DFT results

MEAM (force field) run on hcp Y [P63/mmc], -1.2% biaxial strain in the (0001) plane (remark: without LO-TO splitting) finished: maximum zone-center phonon frequency (no LO-TO splitting) = 141 cm^-1
DFT (PBE) run on Hf2Si3C5 [R3m] finished: atomic volume = 13 Å^3/atom
SevenNet-l3i5 (machine-learned potential) run on Nb₄TiN₅ [I4/mmm, No. 139] finished: atomic volume = 11 Å^3/atom
r2SCAN meta-GGA run on Ba₂LaNbO₆ [C2/m, No. 12], -2.4% isotropic strain within the (010) plane finished: orientationally averaged effective hole mass (harmonic average) = 1.482 mₑ, energy relative to the unstrained structure = 14.47 meV atom⁻¹, mean in-plane stress σ∥ (positive = tensile) = -6.185 GPa
DFT-LDA run on Na₃SbS₄ [I-43m, No. 217] finished: average high-frequency dielectric constant = 5.241, long-wavelength index of refraction (isotropic average) = 2.289, optical anisotropy Δn (ne − no) = 0.000
DFT (PBE) run on Ca₂Si₃C [R32, No. 155], uniaxially strained by +1.2% along [1-100] finished: lattice parameter along the a axis = 8.421 angstrom, lattice constant c = 10.66 angstrom, density ρ = 2.711 g/cm³, average nearest-neighbor distance = 2.307 angstrom, shortest bond length from Si to its first coordination sphere = 1.969 angstrom, d_max from Si to its first coordination shell = 1.973 angstrom
PET-MAD-S 1.6+D3(BJ) (machine-learned potential) run on GaSe, sheet, +1.6% uniaxial strain along a shortest lattice vector finished: wavenumber of the lowest-lying optical phonon at the Brillouin zone centre (negative if imaginary) = 53.31 cm^-1
DFT (PBEsol) run on WSSe, two-dimensional crystal, biaxially strained in plane by -0.8% (remark: doubtful) finished: E_vac − E_VBM = 5.8 eV
DFT (PBE) run on CdSn₂O₅ [Cmcm, No. 63], fixed ZnSn₂O₅ cell finished: me* = 0.21 mₑ
DFT-LDA run on K₂TaNbO₆ [R3m, No. 160] finished: density ρ = 5.990 g/cm³, average nearest-neighbor distance = 2.118 angstrom, lattice parameter along the a axis = 5.600 angstrom, lattice constant c = 13.72 angstrom, ⟨d⟩ from the K site to its 6 NNs = 2.787 angstrom
MACE-MPA-0+D3(BJ) (machine-learned potential) run on Sc2Ga2AlN5 [C2/m] finished: wavenumber of the lowest-lying optical phonon at the Brillouin zone centre (negative if imaginary) = 32.64 cm^-1
rigid-ion Morse (force field) run on Ba₄CaSn₅O₁₅ [P4/mmm, No. 123] (remark: without LO-TO splitting) finished: maximum zone-center phonon frequency (no LO-TO splitting) = 806 cm^-1
GFN1-xTB (tight binding) run on GaB5N4P2 [Amm2] (remark: doubtful: it relaxed to a cell whose proportions differ from the given one's by over 8%) finished: atomic volume = 12 Å^3/atom
DFT (PBE) run on W2C [Pbcn] finished: atomic volume = 13 Å^3/atom
DFT-LDA run on face-centered cubic Pd finished: mean density of states in a window of roughly ±0.2 eV centred on EF = 2.065 states/eV per atom, Fermi velocity averaged over the Fermi surface = 3.083 10⁵ m/s, GH = 56.55 GPa, E_Hill = 156.7 GPa, elastic tensor component C11 = 273.0 GPa, elastic tensor component C12 = 205.5 GPa; vs experimental value: shear modulus = 43 GPa (polycrystal, coarse-grained, fully dense), Young's modulus = 117 GPa (cold worked), C11 = 227.1 GPa (single crystal, 300 K), C12 = 176.1 GPa (0 K, low-temperature limit)
PBE+U run on Ba₃Ru₂CrO₉ [P6₃/mmc, No. 194] finished: ΔHf = -2.4 eV/atom